First-principles data

crystal; space group; case; functional; remark; result; experimental value
wurtzite-derived magnesium germanium nitride; -; -; r2SCAN meta-GGA; -; "hydrogenic donor binding energy 52.6 meV; effective donor Bohr radius aD 15.7 angstrom; static dielectric constant for point-charge screening 8.7"; -
monoclinic Ag3Au2; C2/m; -; r²SCAN+rVV10; -; bulk elastic modulus 133 GPa; -
orthorhombic TlP5 (thallium pentaphosphide); Pmc21; -; r2SCAN meta-GGA; -; "elastic shear modulus 14 GPa; modulus of elasticity 36 GPa"; -
trigonal Rb2SnAs2Se6; P-3; -; HSE06 hybrid DFT; -; computed minimum direct band gap 1.43 eV; -
cubic MgCd3Te4; P-43m; -; r²SCAN+rVV10; -; "elongation of the Wulff shape 1; flatness of the equilibrium crystal habit 1; area-weighted mean surface energy from the Wulff construction 0.40 J m⁻²; nanoparticle formation energy (size 5 nm) -0.531 eV per atom; equilibrium morphology sphericity 0.928"; -
Ba3Ta4O12; Im-3m; -; HSE06 hybrid DFT; -; ΔEf -3.0 eV per atom; -
tetragonal HgAl2Te4; I-4; -; r2SCAN meta-GGA; -; "density ρ 5.50 g/cm^3; energy relative to competing phases -22 meV atom⁻¹; E_coh 2.87 eV per atom"; density = 5.81 g/cm³ (defect chalcopyrite (uncertain))
rhombohedral Er4Ni15BeIn4; R3m; no spin; r2SCAN meta-GGA; -; "density ρ 10.04 g/cm^3; D(EF) 0.668 per eV per atom"; -
pyrochlore La2Hf2O7; Fd-3m; -; HSE06, of the electrons alone, at long wavelengths; -; "optical anisotropy Δn 0.000; RI 2.013"; -
tetragonal YTi2Pd9; P4/mmm; -; r2SCAN meta-GGA; -; computed band gap 0.0 eV; -
rhombohedral TaBSe; R-3m; -; optB86b-vdW; -; net magnetic moment μ 0.0 μB/atom; -
tetragonal Sr3Cu2Sc2O5S2; I4/mmm; -; DD-r²SCANH with spin-orbit coupling; -; computed band gap 3.8 eV; band gap = 3.11 eV (powder, diffuse reflectance)
orthorhombic VO (vanadium monoxide); Pmmn; -; r²SCAN+U+rVV10; -; computed band gap 2.3 eV; -
(10-10)-oriented rhombohedral Ta8Sn surface; R-3; -; r2SCAN meta-GGA; -; workfunction 4.7 eV; -
orthorhombic perovskite barium uranate(IV); -; -; r²SCAN+rVV10; the magnetic order is undecided; net magnetic moment μ 0.4 μB/atom; -
monoclinic YMg32Rh31Si32; Cm; -; DFT (PBEsol); -; "density ρ 5.58 g/cm^3; energy relative to competing phases 28 meV atom⁻¹; D(EF) 0.38 per eV per atom"; -